Simulation summary

compound  space group  system  method  remark  result  experiment
AuFeSe2  Amm2  -  HSE06  -  maximum local spin moment 3.294 μ_B  -
zinc-blende AlAs  F4̄3m  -  PBE+D3(BJ)  -  atomic volume 22.9 A^3/atom  volume = 22.67 Å³/atom (diffraction)
ordered Hf₀.₂₅Ti₀.₇₅S₂  Cm  -  GFN1-xTB (tight binding)  doubtful: it relaxed to a cell whose proportions differ from the given one's by over 8%  calculated band-gap energy 0.58 eV  -
ordered Zr₀.₇₅Ti₀.₂₅Se₂  Pmm2  -  SCAN  -  hole conductivity effective mass (directional harmonic mean) 0.531 m_e  -
H12CrAs4Cl2I  C2/m  -  PBEsol  -  atomic volume 19.1 A^3/atom  -
Fe₃CoPt₄  C2/m  -0.5% strain applied along the [001] axis  PBE  -  atomic volume 13.9 A^3/atom  -
InNaO  P4/mmm  -  PBEsol  -  mass per unit volume 5.135 g/cm^3; average distance from each atom to its closest neighbor 2.270 Å; a-axis lattice constant 3.346 Å; c lattice constant 4.444 Å; average Na-site bond length (2 nearest neighbors) 2.366 Å  -
La₂ScBiO₆  Fm3̄m  -  r2SCAN  -  mass per unit volume 6.786 g/cm^3; average distance from each atom to its closest neighbor 2.241 Å; a-axis lattice constant 8.502 Å; average Bi-site bond length (6 nearest neighbors) 2.226 Å  -
ordered CdSe₀.₅Te₀.₅  R3m  +1% (0001) biaxial strain  PBE  -  strain perpendicular to the (0001) plane -0.780 %  -
ordered In₀.₇₅Ga₀.₂₅Se  P3m1  -  GW (G₀W₀@PBEsol)  -  calculated Eg (direct) 0.903 eV  -
Zr5WN6  C2/m  -  r2SCAN  -  calculated band-gap energy 0.00 eV  -
Zr₃VC₄  Pm3̄m  +1% (110) biaxial strain  r2SCAN  -  mass per unit volume 6.275 g/cm^3; average distance from each atom to its closest neighbor 2.304 Å; smallest first-neighbour distance of zirconium 2.304 Å; distance from zirconium to the furthest atom in its first coordination sphere 2.322 Å; strain perpendicular to the (110) plane -0.495 %  -
LaZnSn  Ima2  +1.6% strain applied along the [010] axis  revPBE  -  DOS within ~0.2 eV of EF 0.545 states/eV per atom  -
Nb  Im-3m  at 9 GPa  GFN1-xTB (tight binding)  -  atomic volume 17.8 A^3/atom  Nb (Im-3m) at ambient pressure: volume = 17.98 Å³/atom (diffraction)
BiAlO₃  P4mm  -  MS2  doubtful: it includes the strain energy of another functional's geometry  energy relative to the Pm3̄m phase -57.40 meV/atom  -
ramsdellite MnO₂  -  -3% (001) biaxial strain  PBE  -  hole conductivity effective mass (directional harmonic mean) 1.762 m_e; maximum local spin moment 2.556 μ_B; E_strained − E_unstrained 16.20 meV/atom; average in-plane stress (σxx + σyy)/2 (tensile > 0) -7.908 GPa  unstrained MnO2 (rutile, P42/mnm): ordered moment = 2.34 μB (for Mn, neutron scattering)
Sc₃GaAlN₅  Cm  -  PBEsol  -  atomic volume 10.3 A^3/atom  -
Ni₅CuAl₆  Cmmm  strained +2.4% in shear between [001] and [100]  PBEsol  -  average distance from each atom to its closest neighbor 2.458 Å; smallest first-neighbour distance of copper 2.478 Å; distance from copper to the furthest atom in its first coordination sphere 2.533 Å  -
YScO₃  Pnma  -  PBE  -  atomic volume 12.5 A^3/atom  -
FeWSn₂  P2₁  +2.4% (010) biaxial strain  PBE  -  distance from tungsten to the furthest atom in its first coordination sphere 3.107 Å; strain perpendicular to the (010) plane -1.837 %  -
AgIn  P6̄m2  +3% (0001) biaxial strain  PET-OMat-S (machine-learned potential)  without LO-TO splitting  ω_max(Γ) 136 cm-1  -
La₂O₂Te  I4/mmm  -  MACE-MPA-0 (machine-learned potential)  -  atomic volume 22.2 A^3/atom  volume = 22.13 Å³/atom (diffraction)
B1 LiCl  -  under biaxial strain of +2% in the (001) plane, other dimensions fixed  PBE+D3(BJ)  without LO-TO splitting  ω_max(Γ) 231 cm-1  LiCl (Fm-3m): highest zone-centre phonon = 201 cm⁻¹ (film, far-infrared transmission)
CsRbOs₄O₁₂  I4̄m2  -2% (001) biaxial strain  PBEsol  -  atomic volume 14.0 A^3/atom  -
Cd  P6/mmm  -  PBEsol  -  mass per unit volume 8.656 g/cm^3; average distance from each atom to its closest neighbor 2.921 Å; a-axis lattice constant 4.999 Å; mean radius of the first coordination shell around the cadmium site 3.146 Å  Cd (hcp, P63/mmc): density = 8642 kg/m³ (299 K)
Mn₂Ag₄GaPb  R3̄m  -  PBEsol  -  magnetization M 1.04 μB per atom  -
MnTe  Fm-3m  spins ferromagnetic  PBEsol  -  magnetization M 2.12 μB per atom  -
ordered Cu₃Sn₀.₅Si₀.₅  Pmm2  ε = +2.4% along [010], all other strain components zero  PBEsol  -  average distance from each atom to its closest neighbor 2.546 Å; smallest first-neighbour distance of copper 2.509 Å; distance from copper to the furthest atom in its first coordination sphere 3.094 Å  -
TaVMoO₈  Cm  +2% strain applied along the [001] axis  r2SCAN  -  a-axis lattice constant 19.76 Å; cell parameter along the b axis 3.727 Å; c lattice constant 4.036 Å; mass per unit volume 5.093 g/cm^3; average distance from each atom to its closest neighbor 1.776 Å; smallest first-neighbour distance of vanadium 1.584 Å  -
ordered In₀.₅Ga₀.₅P  R3m  -  PBE  -  a-axis lattice constant 4.052 Å; c lattice constant 39.87 Å; mass per unit volume 4.331 g/cm^3; average distance from each atom to its closest neighbor 2.446 Å; smallest first-neighbour distance of indium 2.524 Å; distance from indium to the furthest atom in its first coordination sphere 2.577 Å  -
KI  -  sheet, on the lattice of TlI  HSE06@PBE  -  calculated band-gap energy 4.95 eV  -
TaW₂Mo₂C₅  P3m1  at 3 GPa  PET-OMat-S (machine-learned potential)  -  atomic volume 10.6 A^3/atom  -